Simulation summary

According to r2SCAN+D3(BJ), Sn$_{2}$S$_{2}$SeTe (P3m1, no. 156) (+1% [1$\bar{1}$00] uniaxial strain) has a lattice constant a of 3.828 Å, a lattice constant c of 12.39 Å, a density of 5.403 g/cm³, a mean distance to the nearest neighbour of 2.675 Å, a shortest distance from Sn to its first shell of neighbours of 2.611 Å and a longest distance from Sn to its first shell of neighbours of 2.894 Å.
According to r2SCAN, lead diselenide (I4/mcm, no. 140) has a lattice constant a of 6.477 Å, a lattice constant c of 7.805 Å, a density of 7.408 g/cm³, a mean distance to the nearest neighbour of 2.653 Å, a shortest distance from Pb to its first shell of neighbours of 3.204 Å and a longest distance from Pb to its first shell of neighbours of 3.204 Å. As measured, PbSe2 (I4/mcm) has a = 6.427, c = 7.703 Å (powder X-ray diffraction).
At the r2SCAN level, Sc$_{4}$Ga$_{3}$Si$_{5}$ (Cm, no. 8) shows a lattice constant a of 7.775 Å, a lattice constant b of 7.574 Å, a lattice constant c of 7.311 Å, a density of 4.227 g/cm³, a mean distance to the nearest neighbour of 2.621 Å and a β of the conventional cell of 105.0 °.
At the r2SCAN level, magnesium orthovanadate (Cmce, no. 64) (biaxially strained by -1% in the (001) plane) shows a lattice constant a of 5.971 Å, a lattice constant b of 11.32 Å, a lattice constant c of 8.352 Å, a density of 3.562 g/cm³, a mean distance to the nearest neighbour of 1.785 Å and a shortest distance from V to its first shell of neighbours of 1.693 Å. Experimentally, Mg3V2O8 (Cmce) has a = 6.061, b = 11.44, c = 8.312 Å (powder XRD, on the paper's own axes). Experimentally, unstrained Mg3V2O8 (orthorhombic, Cmce) has a density of 3.473 g/cm³ (calculated from unit cell, X-ray).
According to r2SCAN, GaAl$_{2}$P$_{3}$ (I$\bar{4}$m2, no. 119) has a lattice constant a of 3.866 Å, a lattice constant c of 16.38 Å, a density of 2.938 g/cm³, a mean distance to the nearest neighbour of 2.365 Å, a shortest distance from P to its first shell of neighbours of 2.364 Å and a longest distance from P to its first shell of neighbours of 2.368 Å.
According to r2SCAN, In$_{4}$Al$_{2}$AsSb$_{5}$ (P3m1, no. 156) has a lattice constant a of 4.496 Å, a lattice constant c of 22.00 Å, a density of 5.161 g/cm³, a mean distance to the nearest neighbour of 2.707 Å, a shortest distance from As to its first shell of neighbours of 2.643 Å and a longest distance from As to its first shell of neighbours of 2.714 Å.
According to r2SCAN, TiRh$_{5}$ (Cmmm, no. 65) (+1% [001] uniaxial strain) has a lattice constant a of 3.789 Å, a lattice constant b of 11.46 Å, a lattice constant c of 3.852 Å, a density of 11.16 g/cm³, a mean distance to the nearest neighbour of 2.674 Å and a shortest distance from Ti to its first shell of neighbours of 2.667 Å.
According to r2SCAN, GaPbIO$_{6}$ (P312, no. 149) (biaxially strained by -0.5% in the (0001) plane) has a lattice constant a of 5.128 Å, a lattice constant c of 5.464 Å, a density of 6.670 g/cm³, a mean distance to the nearest neighbour of 1.972 Å, a shortest distance from Ga to its first shell of neighbours of 1.979 Å and a longest distance from Ga to its first shell of neighbours of 1.979 Å.